Calculated properties

* Cs4HgNi3F12 (R-3m): PBEsol cell volume per atom 17 Å^3/atom
* Mg3Se2Te (P3m1), +1.5% isotropic strain within the (0001) plane: HSE06 calculated band gap E_g 2.6 eV
* ordered Sn0.0625Ge0.3125Si0.625 (P1), -3.6% [010] uniaxial strain, lateral dimensions fixed: PBEsol ⟨d_NN⟩ 2.347 Å, shortest Sn–X distance (X in the first shell) 2.489 Å, longest Sn–neighbour distance in the first coordination sphere 2.536 Å
* Pt3Al (Pm-3m), -0.8% isotropic strain within the (001) plane: PET-OMat-S (machine-learned potential) strain energy per atom 1.565 meV atom⁻¹, mean in-plane stress (negative in compression) -2.155 GPa
* ordered In0.5Al0.5 (Cmmm): LDA E_form 0.2 eV per atom
* AuAlS3 (Cc): PBE+D3(BJ) (remark: doubtful: it includes the strain energy of another functional's geometry) E_form -0.5 eV per atom
* L12 AuCu3 (Pm-3m), -0.8% biaxial strain in the (001) plane: BLYP DOS near E_F (about ±0.2 eV) 0.292 states/eV per atom, strain energy per atom 0.342 meV atom⁻¹, mean in-plane stress (negative in compression) -0.632 GPa
* Y2AlSi2 (Immm), +4.5% [010] uniaxial strain, lateral dimensions fixed: r2SCAN DOS near E_F (about ±0.2 eV) 0.460 states/eV per atom, strain energy per atom 13.90 meV atom⁻¹, applied uniaxial stress (σ > 0 for tension) 5.168 GPa
* HfSnO4 (Cmmm), -2% [010] uniaxial strain: rSCAN CBM effective mass 0.36 m₀
* NaYMn2O6 (Pmn21): r2SCAN maximum local spin moment 2.870 μB
* InSbTe3 (Immm), at 2 GPa: LDA cell volume per atom 29 Å^3/atom
* Pb3CdTe4 (Imma): GFN1-xTB (tight binding) bulk modulus 78 GPa
* CeOSe (F-43m): PBE density 6.161 g cm⁻³, ⟨d_NN⟩ 2.740 Å, lattice parameter a 6.328 Å, average distance from the Se site to its 4 nearest neighbors 2.740 Å
* Sb2Se3, sheet, +2% biaxial strain in its plane: PBEsol CBM effective mass 0.12 m₀
* ordered In0.5Ga0.5N (P-4m2), +3% [110] uniaxial strain: PBE+D4 strain energy per atom 4.273 meV atom⁻¹, applied uniaxial stress (σ > 0 for tension) 3.651 GPa
* ordered HfS0.5Se1.5 (P3m1): HSE06 calculated band gap E_g 1.1 eV; vs measured: HfS0.5Se1.5 (alloy, P-3m1): band gap = 1.35 eV (300 K, optical absorption edge)
* TiZrCN (P4/mmm), +3% [100] uniaxial strain: SevenNet-0 (machine-learned potential) lowest optical-branch frequency at the BZ center (negative for an imaginary mode) 147.6 1/cm
* TaNbO5 (Pm), under an applied pressure of 4 GPa: PET-MAD-S 1.6+D3(BJ) (machine-learned potential) cell volume per atom 13 Å^3/atom
* PbTi2ZrS6 (P4/mmm): PET-OMAD-S (machine-learned potential) (remark: without LO-TO splitting) highest phonon wavenumber at q = 0 (without LO–TO splitting) 421 1/cm
* TaNbN (P3m1), -1% [0001] uniaxial strain: PBE cell volume per atom 14 Å^3/atom
* BaSrZr2O6 (P4/mmm), under an applied pressure of 1.5 GPa: r2SCAN lattice parameter a 5.893 Å, lattice constant c 4.165 Å, density 5.780 g cm⁻³, ⟨d_NN⟩ 2.254 Å, shortest Ba–X distance (X in the first shell) 2.946 Å, longest Ba–neighbour distance in the first coordination sphere 2.963 Å
* ordered NiGe0.5Si0.5 (Pmc21): RPBE DOS near E_F (about ±0.2 eV) 0.305 states/eV per atom
* Mg5ZnO6 (C2/m), +2% isotropic strain within the (001) plane: PBE lattice parameter a 13.39 Å, unit cell dimension b 3.077 Å, lattice constant c 5.981 Å, density 3.920 g cm⁻³, ⟨d_NN⟩ 2.141 Å, shortest Zn–X distance (X in the first shell) 2.168 Å
* ordered Ga1.5Al0.5O3 (R3): SevenNet-l3i5+D3(BJ) (machine-learned potential) E_form -2.2 eV per atom